derived from a Pourbaix diagram (r2SCAN, with tabulated energies of ions and oxides) predicts that Ti₄TaN₄ (I4/m, tetragonal) has a max. ΔG_pbx per N atom (pH 1, −0.5 to 0 V) of 3.345 eV.